Formula; Space group; System; Method; Remark; Result; measured
NiPd2ZrGe2; P-4m2; -; OFR2; -; DOS near EF (about ±0.2 eV) 0.778 states/eV per atom; -
Sr3NiSb2O9; P-3m1; -; HSE06; -; ΔHf -2.18 eV/atom; -
D03 AlFe3; -; +1.5% [110] uniaxial strain; LDA (VWN); -; "DOS near EF (about ±0.2 eV) 1.035 states/eV per atom; mean carrier speed at the Fermi energy 2.069 10⁵ m/s; spin polarization P close to the Fermi level -15.04 %; largest local spin magnetic moment μ_spin 2.278 μ_B"; unstrained AlFe3 (D03, Fm-3m): ordered moment = 2.14 μB (for Fe, the other Fe site, not Fe1)
VZnO3; C2/c; ferromagnetic; SOGGA; -; "DOS near EF (about ±0.4 eV) 0.425 states/eV per atom; spin polarization P close to the Fermi level 93.84 %; largest local spin magnetic moment μ_spin 1.324 μ_B"; -
Sc4TeS2; Cmcm; biaxially strained by +1.5% in the (010) plane; SevenNet-0 (machine-learned potential); -; "energy difference ΔE with respect to the unstrained lattice 1.498 meV per atom; ⟨σ∥⟩ (tension positive) 0.790 GPa"; -
ordered In1.5Ga0.5S2Te; Cm; at a pressure of 6 GPa; r²SCAN; -; volume per atom 25.0 Å3/atom; -
Nb6WFe; Amm2; -; RPA@r²SCAN; doubtful: it includes the strain energy of another functional's geometry; ΔHf 0.02 eV/atom; -
ordered Mg0.25Zn0.75S0.75Se0.25; Cm; -; r²SCAN; -; Debye temperature (elastic) 328.3 K; -
L12 Co3Pt; -; biaxially strained by -0.8% in the (110) plane; PBEsol+DMFT; -; computed band gap 0.00 eV; -
Al6ScMg; P4/mmm; biaxially strained by +1% in the (001) plane; MS-B86bl; -; "DOS near EF (about ±0.2 eV) 0.423 states/eV per atom; ⟨σ∥⟩ (tension positive) 1.631 GPa"; -
Au5Ta; P4/mmm; -; PET-OMat-S (machine-learned potential); -; "G_Hill 21.07 GPa; Young's modulus (Voigt–Reuss–Hill average) 60.25 GPa; elastic stiffness constant C11 180.3 GPa; elastic stiffness constant C12 121.5 GPa; elastic stiffness constant C13 129.7 GPa; elastic stiffness constant C33 162.7 GPa"; -
2H-NbS2; -; -0.75% [1-100] uniaxial strain; r²SCAN+D3(BJ); -; computed band gap 0.00 eV; unstrained NbS2 (P63/mmc): band gap = 0 eV (a metal, no gap)